Computed values

formula, symmetry, case, functional, remark, conduction band minimum below the vacuum level [eV], experiment
α-quartz SiO2, P3121, "(0001) surface, 9.1 Å film", revTPSS, -, 4.4, SiO2 (amorphous): electron affinity 0.9 eV (298 K)
CdZn₂Se₃(10-10) slab, P6₃mc, 3.5-Å-thick slab, DFT (PBEsol), -, 3.6, -
Janus SnSSe, P3m1, "nanosheet, 3 ML", r2SCAN+D3(BJ), doubtful, 5.1, -
ilmenite-type MgTiO₃(0001) slab, -, 18.7-Å-thick slab, vdW-DF-cx, -, 2.4, -
anatase HfO₂(001) slab, -, 13.1-Å-thick slab, r2SCAN meta-GGA, -, 2.1, HfO2 (phase not stated): electron affinity 2.7 eV
α-GeSe, Pnma, "nanosheet, 3 ML", rSCAN, -, 3.7, GeSe (Pnma): electron affinity 4.27 eV (ionisation energy less the band gap)
ordered AlAs₀.₅P₀.₅(11-20) slab, P3m1, 11.9-Å-thick slab, DFT-LDA, -, 4.0, -
HfSnS₄(110) slab, I4₁/a, 4.4-Å-thick slab, PBE0@PBE, -, 4.0, -